Crystal; Space group; System; Theory; Remark; Result; lab value
TaS (tantalum monosulfide); P6̄m2; (112̄0) face, film 6.5 angstroms in thickness; PET-OMAD-S (machine-learned potential); -; surface energy σ 1.2 J/m²; -
MgCdSSe; Pmm2; N substituting for Se (site 1 of 3), 1 in 6; SevenNet-0 (machine-learned potential); -; substitutional energy 2.2 eV; -
Ta2WS6; Cm; sheet, 2 layers; PBE+D3(BJ); -; cleavage energy 0.6 J/m²; -
YZn5; P6/mmm; Lu substituting for Y, 16.7% Lu; GGA-PBE; -; "lattice parameter a 5.307 Å; c-axis lattice parameter 4.204 Å; doped-site bond distance d_avg, averaged over the 18 nearest neighbours 3.268 Å; change in average atomic volume -0.401 %"; -
SnHfSe₄; C2/m; sheet, 1 layer thick; DFT-LDA; -; density of states N(E) averaged over approximately E_F ± 0.2 eV 0.209 states/eV per atom; -
BaMn2P2; I4/mmm; Se substituting for P, 1 in 10; GGA-PBEsol; -; substitutional energy 0.3 eV; -
FeAgRb₄F₈; C2/m; neutral Ag antisite on the Rb site (site 1 of 2), simulation box of 28 atoms; GGA-PBEsol; "not the ground state; doubtful: the moment doesn't fit the electron count, so bands are partly filled on this k-mesh"; "total spin moment m_s of the cell 9.607 Bohr magnetons; largest local spin magnetic moment μ_spin 3.767 Bohr magnetons"; -
ordered Sr₀.₅Ca₀.₅ZrAl₄; R3m; Nb substituting for Zr (next to 12 Al, 1 Ca and 3 Zr), 1 out of 8; r2SCAN meta-GGA; -; substitutional energy 1.0 eV; -
ordered LaAl₁.₅In₀.₅; Pmm2; Hg substituting for Al (next to 3 Al), 1 out of 12; r2SCAN meta-GGA; -; density of states N(E) averaged over approximately E_F ± 0.4 eV 0.522 states/eV per atom; -
ordered Si₀.₅Ge₀.₂₅Sn₀.₂₅; P3m1; (112̄0) face, film thickness: 4.1 Å, termination: H; GGA-PBEsol; -; "distance between the slab's top and bottom atomic planes, not counting H 2.104 Å; smallest separation between two non-hydrogen atoms 2.352 Å"; -
ordered Mg₀.₅Zn₀.₅O; R3m; -; SevenNet-l3i5 (machine-learned potential); -; "polycrystalline shear modulus in the Voigt-Reuss-Hill approximation 42.43 GPa; E_VRH 114.0 GPa; C11 199.1 GPa; C12 92.61 GPa; C13 74.79 GPa; C33 211.1 GPa"; -
AlInZnO₄; R3m; neutral Zn-site vacancy, simulation box of 49 atoms; HSE03; -; "calculated largest E_g near the Fermi energy 2.535 eV; calculated electronic gap between occupied and empty levels 0.057 eV; total spin moment m_s of the cell 2 Bohr magnetons; largest local spin magnetic moment μ_spin 0.445 Bohr magnetons"; -
Hg₂Sb₂Te₅; P3̄m1; neutral Hg antisite on the Te site (next to 6 Hg), simulation box of 36 atoms; PBE+D3(BJ); -; "average outward breathing displacement of the defect's nearest neighbours 0.065 Å; largest displacement of a host atom 0.094 Å"; -
PtRu₃; Imm2; (100) face, film 6.8 angstroms in thickness; DFT-LDA; doubtful: it includes the strain energy of another functional's geometry; surface energy σ 3.6 J/m²; -
LiBr (lithium bromide); I4/mmm; Se substituting for Br, biaxial ε_∥ = +2% on (001), doping level 1/16; HSE06@PBE; -; "calculated largest E_g near the Fermi energy 3.759 eV; calculated electronic gap between occupied and empty levels 1.274 eV; total spin moment m_s of the cell 1 Bohr magnetons; largest local spin magnetic moment μ_spin 0.315 Bohr magnetons"; undoped LiBr (Fm-3m): band gap 7.9 eV
Co; Fm-3m; (110) surface, 12.2 Å film; EAM (force field); -; surface energy σ 2.6 J/m²; Co (Fm-3m): mean surface energy 1.95 J/m² (solid at melting point)
AgGaO₂ (silver gallium oxide); I4̄2d; (110) face, film 5.4 angstroms in thickness; GGA-PBEsol; -; "mean NN distance 1.881 Å; vertical distance between the film's topmost and bottommost nuclei 4.448 Å; shortest interatomic contact 1.756 Å"; -
ordered In₀.₇₅Ga₀.₂₅Se₀.₅S₀.₅; P3m1; -; PBE+D3(BJ); -; "directionally averaged hole effective mass (harmonic mean) 0.197 m0; alloy formation enthalpy from the P6̄m2 parent compounds In₂SeS and Ga₂SeS 23.40 meV atom⁻¹"; -
ordered Hf₀.₇₅Zr₀.₂₅N; Pm3̄m; -; GGA-PBE; -; "density of states N(E) averaged over approximately E_F ± 0.4 eV 0.314 states/eV per atom; alloy formation enthalpy from the Fm3̄m parent compounds ZrN and HfN 0.369 meV atom⁻¹"; -
B2 FeCo; -; (110) face, film 6.0 angstroms in thickness; GGA-PBEsol; doubtful: it includes the strain energy of another functional's geometry; surface energy σ 3.3 J/m²; -
Ti3SnO8; R-3; -; HSE03; doubtful: it includes the strain energy of another functional's geometry; alloy formation enthalpy from the Pa3̄ parent compounds SnO₂ and TiO₂ 4.612 meV atom⁻¹; -
3C-SiC; F-43m; (110) surface, 9.3 Å film, hydrogen-capped; GGA-PBE; -; "distance between the slab's top and bottom atomic planes, not counting H 7.731 Å; smallest separation between two non-hydrogen atoms 1.879 Å"; -
InSc₂Y₂N₅; I4/mmm; -; DFT-LDA; -; calculated band gap 0.2 eV; -
Pt₅La; Cmmm; -; SevenNet-l3i5 (machine-learned potential); -; volume per atom 19 Å³/atom; Pt5La (P6/mmm): volume 18.42 Å³/atom (diffraction)
AlScLuYO₆; R3; -; MACE-MPA-0 (machine-learned potential); -; ΔH_f -3.5 eV/atom; -
ordered Na₀.₅Li₀.₅O₂; P2/m; -; GGA-PBEsol; without LO-TO splitting; highest optical phonon frequency at Γ 1198 cm⁻¹; -
Zn₅CdS₅O; P3m1; -; DFT-LDA; -; ΔH_f -0.9 eV/atom; -
Ni₂B (dinickel boride); I4/mcm; (101) face, film 8.1 angstroms in thickness; DFT-LDA; -; vacuum work function 4.9 eV; -
TiO₂ (titanium dioxide); Pnma; -; HSE03; -; calculated smallest direct gap 4.402 eV; TiO2 (anatase, I41/amd): smallest direct gap 3.5 eV
MnP-type vanadium arsenide; Pnma; (001) face, film 6.3 angstroms in thickness; GGA-PBE; -; "mean NN distance 2.456 Å; vertical distance between the film's topmost and bottommost nuclei 5.765 Å; shortest interatomic contact 2.432 Å"; -
Ag₃SBr (silver sulfide bromide); R3; Se substituting for Br, 14.3% Se doping; r2SCAN meta-GGA; -; "lattice parameter a 6.758 Å; c-axis lattice parameter 8.413 Å; doped-site bond distance d_avg, averaged over the 6 nearest neighbours 2.772 Å; change in average atomic volume -0.805 %"; -
GeSi2C2Sn; P3m1; -; PET-OMat-S (machine-learned potential); -; "polycrystalline shear modulus in the Voigt-Reuss-Hill approximation 65.24 GPa; E_VRH 163.4 GPa; C11 183.1 GPa; C12 56.50 GPa; C13 65.68 GPa; C33 264.7 GPa"; -